Simulation summary

Task: estimate the DFT (r2SCAN) result for MnIrBeSi in F-43m.
Answer: site magnetic moment (max.) 3.50 Bohr magnetons, magnetic polarization J 0.94 T, modulus of the electron spin polarization P(EF) 92 % and ferromagnetic stabilization energy relative to the lowest competing magnetic order 168.2 meV per magnetic atom

Task: estimate the DFT (r2SCAN) result for Cs₂KOsO₆ in Pmn2₁ (remark: the magnetic order is undecided).
Answer: site magnetic moment (max.) 0.80 Bohr magnetons, magnetic polarization J 0.06 T and ferromagnetic stabilization energy relative to the lowest competing magnetic order 0.0 meV per magnetic atom

Task: estimate the DFT-PBE result for MnB in Cmcm.
Answer: site magnetic moment (max.) 1.72 Bohr magnetons, magnetic polarization J 1.22 T, modulus of the electron spin polarization P(EF) 4 % and ferromagnetic stabilization energy relative to the lowest competing magnetic order 24 meV per magnetic atom
Experimentally, MnB (Cmcm) has a saturation moment per atom of 0.77 μB (10 K, vibrating-sample magnetometry).

Q: What does hybrid DFT (HSE06) give for LiMnPd₂O₄ in Cccm?
A: The site magnetic moment (max.) is 3.21 Bohr magnetons and the magnetic polarization J is 0.00 T.

Q: What does r²SCAN+U give for RbAg₂FeV₂O₈ in P-3?
A: The site magnetic moment (max.) is 4.03 Bohr magnetons, the magnetic polarization J is 0.00 T and the ferromagnetic stabilization energy relative to the lowest competing magnetic order is -1 meV per magnetic atom.
Experiment gives it an ordered moment of 3.3 μB (for Fe, 1.5 K, neutron powder diffraction).

Q: What does r²SCAN+U+rVV10 give for CoO₂ in I-42d?
A: The site magnetic moment (max.) is 2.79 Bohr magnetons, the magnetic polarization J is 0.00 T and the ferromagnetic stabilization energy relative to the lowest competing magnetic order is -596.8 meV per magnetic atom.

Task: estimate the DFT (r2SCAN) result for MnRuO₄ in I4₁md.
Answer: site magnetic moment (max.) 2.47 Bohr magnetons, magnetic polarization J 0.00 T and modulus of the electron spin polarization P(EF) 0.0 %

Q: What does DFT (r2SCAN) give for MnGaN₂ in I-42d?
A: The site magnetic moment (max.) is 3.09 Bohr magnetons, the magnetic polarization J is 0.00 T and the modulus of the electron spin polarization P(EF) is 0.0 %.

Q: What does r²SCAN+rVV10 give for CsRuTeO₆ in Imma?
A: The site magnetic moment (max.) is 1.36 Bohr magnetons, the magnetic polarization J is 0.00 T and the ferromagnetic stabilization energy relative to the lowest competing magnetic order is -82 meV per magnetic atom.

Task: estimate the r²SCAN+U result for Mn2Mo2O9 in R-3.
Answer: site magnetic moment (max.) 3.01 Bohr magnetons, magnetic polarization J 0.00 T and ferromagnetic stabilization energy relative to the lowest competing magnetic order -141 meV per magnetic atom

Q: What does DFT (r2SCAN) give for Ti₂TcSn in Fm-3m?
A: The site magnetic moment (max.) is 0.30 Bohr magnetons, the magnetic polarization J is 0.10 T and the modulus of the electron spin polarization P(EF) is 38 %.

Task: estimate the r²SCAN+U result for Na₅V₂F₉ in Cm.
Answer: site magnetic moment (max.) 2.24 Bohr magnetons, magnetic polarization J 0.00 T and ferromagnetic stabilization energy relative to the lowest competing magnetic order -52 meV per magnetic atom

Q: What does DFT-PBE give for 2H-CuFeO2 in P63/mmc?
A: The site magnetic moment (max.) is 3.60 Bohr magnetons, the magnetic polarization J is 0.00 T and the ferromagnetic stabilization energy relative to the lowest competing magnetic order is -128 meV per magnetic atom.
Experiment gives CuFeO2 (delafosite, R-3m) an ordered moment of 4.4 μB (for Fe). Experiment gives CuFeO2 (delafossite, rhombohedral, R-3m) a saturation moment per atom of 1.25 μB (powder, in a saturating field, 8 K, pulsed-field magnetization).

Q: What does DFT (r2SCAN) give for Pb₃Tc₄O₁₂ in P4/mmm?
A: The site magnetic moment (max.) is 1.29 Bohr magnetons, the magnetic polarization J is 0.00 T, the modulus of the electron spin polarization P(EF) is 0.0 % and the ferromagnetic stabilization energy relative to the lowest competing magnetic order is -197 meV per magnetic atom.

Task: estimate the DFT (r2SCAN) result for NpTc₂Al in Fm-3m.
Answer: site magnetic moment (max.) 2.96 Bohr magnetons, magnetic polarization J 0.48 T, modulus of the electron spin polarization P(EF) 15 % and ferromagnetic stabilization energy relative to the lowest competing magnetic order 91 meV per magnetic atom

Task: estimate the DFT (r2SCAN) result for Ag₂XeF₆ in Cmce.
Answer: site magnetic moment (max.) 0.45 Bohr magnetons, magnetic polarization J 0.00 T and ferromagnetic stabilization energy relative to the lowest competing magnetic order -74 meV per magnetic atom

Task: estimate the r²SCAN+U result for Rb₂YTiCl₆ in P-3m1.
Answer: site magnetic moment (max.) 1.94 Bohr magnetons, magnetic polarization J 0.00 T and ferromagnetic stabilization energy relative to the lowest competing magnetic order -61 meV per magnetic atom

Task: estimate the r²SCAN+U+rVV10 result for V₂OCl₆ in C2/m (remark: the magnetic order is undecided).
Answer: site magnetic moment (max.) 0.85 Bohr magnetons, magnetic polarization J 0.12 T and ferromagnetic stabilization energy relative to the lowest competing magnetic order 0.0 meV per magnetic atom

Q: What does DFT-PBE give for CrAsO₄ in I4₁md?
A: The site magnetic moment (max.) is 2.17 Bohr magnetons, the magnetic polarization J is 0.00 T, the modulus of the electron spin polarization P(EF) is 0.0 % and the ferromagnetic stabilization energy relative to the lowest competing magnetic order is -33 meV per magnetic atom.

Q: What does DFT-PBE give for La₂Co₂Ni₅B₆ in C2/m?
A: The site magnetic moment (max.) is 0.26 Bohr magnetons, the magnetic polarization J is 0.00 T, the modulus of the electron spin polarization P(EF) is 0.0 % and the ferromagnetic stabilization energy relative to the lowest competing magnetic order is -1 meV per magnetic atom.

Task: estimate the DFT (r2SCAN) result for YScGe in P-62m.
Answer: site magnetic moment (max.) 0.60 Bohr magnetons, magnetic polarization J 0.33 T, modulus of the electron spin polarization P(EF) 82 % and ferromagnetic stabilization energy relative to the lowest competing magnetic order 34 meV per magnetic atom

Q: What does DFT (r2SCAN) give for CsRbCo₂O₅ in R3?
A: The site magnetic moment (max.) is 2.64 Bohr magnetons, the magnetic polarization J is 0.00 T and the ferromagnetic stabilization energy relative to the lowest competing magnetic order is -576.3 meV per magnetic atom.

Task: estimate the DFT (r2SCAN) result for Fe₂SbTe₃ in Pm.
Answer: site magnetic moment (max.) 1.44 Bohr magnetons, magnetic polarization J 0.00 T, modulus of the electron spin polarization P(EF) 0.0 % and ferromagnetic stabilization energy relative to the lowest competing magnetic order -4 meV per magnetic atom

Q: What does r²SCAN+U+rVV10 give for Tl₃MnBr₅ in C2/c?
A: The site magnetic moment (max.) is 4.56 Bohr magnetons, the magnetic polarization J is 0.00 T and the ferromagnetic stabilization energy relative to the lowest competing magnetic order is -4 meV per magnetic atom.

Task: estimate the DFT-PBE result for LiNi₇ in Fm-3m.
Answer: site magnetic moment (max.) 0.60 Bohr magnetons, magnetic polarization J 0.52 T, modulus of the electron spin polarization P(EF) 69 % and ferromagnetic stabilization energy relative to the lowest competing magnetic order 34 meV per magnetic atom

Q: What does r²SCAN+U give for Sr₇Co₂O₁₀ in Imm2?
A: The site magnetic moment (max.) is 2.75 Bohr magnetons, the magnetic polarization J is 0.00 T and the ferromagnetic stabilization energy relative to the lowest competing magnetic order is -158 meV per magnetic atom.

Q: What does DFT-PBE give for CaIrF₇ in C2/m?
A: The site magnetic moment (max.) is 0.82 Bohr magnetons, the magnetic polarization J is 0.00 T and the ferromagnetic stabilization energy relative to the lowest competing magnetic order is -2 meV per magnetic atom.

Task: estimate the DFT (r2SCAN) result for Mn2FeTaO6 in R3.
Answer: site magnetic moment (max.) 4.06 Bohr magnetons, magnetic polarization J 0.53 T and ferromagnetic stabilization energy relative to the lowest competing magnetic order -177 meV per magnetic atom

Task: estimate the DFT (r2SCAN) result for La2ReO6 in P21/c (remark: the magnetic order is undecided).
Answer: site magnetic moment (max.) 0.39 Bohr magnetons, magnetic polarization J 0.09 T and ferromagnetic stabilization energy relative to the lowest competing magnetic order 0.0 meV per magnetic atom

Q: What does r²SCAN+rVV10 give for Mn₂NiBe in P4mm?
A: The site magnetic moment (max.) is 3.53 Bohr magnetons, the magnetic polarization J is 0.00 T, the modulus of the electron spin polarization P(EF) is 2 % and the ferromagnetic stabilization energy relative to the lowest competing magnetic order is -198.8 meV per magnetic atom.

Task: estimate the r²SCAN+U result for BaCo2O4 in C2.
Answer: site magnetic moment (max.) 2.73 Bohr magnetons, magnetic polarization J 0.00 T and ferromagnetic stabilization energy relative to the lowest competing magnetic order -273 meV per magnetic atom

Q: What does r²SCAN+U give for Rb₂KMoF₆ in Fm-3m (remark: the magnetic order is undecided)?
A: The site magnetic moment (max.) is 1.73 Bohr magnetons, the magnetic polarization J is 0.19 T and the ferromagnetic stabilization energy relative to the lowest competing magnetic order is 0.0 meV per magnetic atom.